Computed values

Compound; Symmetry; Case; Method; Remark; Volume [A^3/atom]; measured
ordered Li0.5Na0.5PbCl3; R3; R3 configuration, 100% heteroatomic pairs; PET-OMAD-S (machine-learned potential); -; 26.3; -
C6H12Te2; P-1; -; r2SCAN+D3(BJ); -; 11.3; -
ordered ErTe0.5S0.5; R-3m; -; HSE06; doubtful; 24.1; -
BaNaBiS3; P21/m; -; MACE-MPA-0 (machine-learned potential); -; 27.9; -
Co4PSi3Y2; P4mm; alternating spin-up and spin-down (100) planes; SOGGA; -; 13.8; -
Cu2S2Sr; P-3m1; -; PBEsol; -; 17.9; -
SnGe4Te5; Cm; +1% uniaxial strain along [100]; PBEsol; -; 27.3; -
AsCo4P3Te4; Cm; -; PBEsol; -; 16.9; -
ordered Ta0.5Nb0.5N; Imm2; -; PBEsol; -; 10.6; -
Au3Cu; I4/mmm; -; PBEsol; -; 15.7; Au3Cu (Pm-3m): volume 15.58 Å³/atom (diffraction)
Co3IrNi2; P2/m; -; PET-OMat-S (machine-learned potential); -; 11.6; -
Ir7Hg; Fm-3m; -1.5% biaxial strain in the (111) plane; r2SCAN; -; 14.7; -
SbTaO4; Cmc21; -; HSE06; -; 13.9; SbTaO4 (Pnna): volume 13.37 Å³/atom (diffraction)
CsGeH; P21/m; -; PBEsol; -; 26.8; -
InNi4U; F-43m; uniaxial strain ε = +1.5% along [110]; PBEsol; -; 13.9; -
ordered NaSi0.75Ge0.25; Pmm2; (010) biaxial strain, ε = +0.5%; PBEsol; -; 23.9; -
TiCo2Si6; P-3m1; -; OFR2; -; 13.8; -
6H-zinc monosulfide; -; (10-10) biaxial strain, ε = +1%; r2SCAN; -; 19.8; unstrained ZnS (8-layer polytype, P63mc): volume 19.71 Å³/atom (diffraction)
Au2Sc3Sn2Zn2; Cm; -; r2SCAN; -; 19.7; -
AgAlGeO4; I-4; I-4 configuration, 33% heteroatomic pairs; r2SCAN; -; 14.3; -
AlCuO4Si; I-4; -; HSEsol; -; 11.8; -
ordered In0.8Al0.2P0.8Sb0.2; R3m; uniaxial strain ε = +0.5% along [0001]; MACE-MPA-0 (machine-learned potential); -; 27.0; -
PtS2Sc6; P-62m; -; r2SCAN+SOC; -; 19.0; -
dilithium peroxide; F-43m; -; PBEsol; -; 10.5; LiO (P63/mmc): volume 8.47 Å³/atom (diffraction)
AuNiP; P4/nmm; -; TM; -; 13.9; -
ordered Sn0.75Ge0.25Te; Cmmm; -; r2SCAN; -; 30.8; -
BrCdClFK; Pm; Pm configuration, 43% heteroatomic pairs; PET-MAD-S 1.6 (machine-learned potential); -; 26.7; -
Cd3IrTa4; Pmmm; -; SevenNet-0 (machine-learned potential); doubtful: it relaxed to a cell whose proportions differ from the given one's by over 8%; 18.2; -
ordered Mg0.2Cd0.4Zn0.4O; I-4m2; (001) biaxial strain, ε = +1.6%; LDA; -; 13.0; -
I4KTl3; Cmmm; -; PBEsol; -; 41.4; -
LuNOV; P4/mmm; (001) biaxial strain, ε = +4.5%; PBEsol; -; 12.2; -
FeMnNi2; P4/mmm; -; MACE-MPA-0 (machine-learned potential); -; 11.6; -